According to PET-OMAD-S (machine-learned potential), YNbN2 (space group R-3m, #166) has a Hill-averaged shear modulus GH of 141.5 GPa, a Hill Young's modulus EH of 351.9 GPa, a C11 of 399.1 GPa, a C12 of 120.3 GPa, a C13 of 157.5 GPa and a C33 of 392.1 GPa.
At the HISS level, Sn3Ge4C (space group P3m1) (at 6 GPa) shows a calculated energy gap of 0.00 eV.
At the BEEF-vdW level, MgYNO (space group Pmc21, #26) (remark: doubtful) shows a harmonic mean of the directional hole effective masses of 0.565 mₑ.
According to WC, Si3Ge3N8 (space group R-3m) (remark: doubtful: it includes the strain energy of another functional's geometry) has an enthalpy of formation of -0.60 eV per atom.
According to r2SCAN meta-GGA, SrCdAgSn2 (space group I-4m2, #119) has an enthalpy of formation of -0.40 eV per atom.
According to r2SCAN meta-GGA, Sr2N2H (space group C2/c, #15) has an average distance from Sr to its 7 nearest neighbors of 2.612 angstrom.
As measured, CaZrO3 (Pm-3m) has a volume of 12.99 Å³/atom (diffraction). According to vdW-DF3-opt1, CaZrO3 (space group Cmcm) has a V/N of 12.5 A^3/atom.
At the HISS level, SrPt3Ga2 (space group P6/mmm, #191) shows a calculated energy gap of 0.00 eV.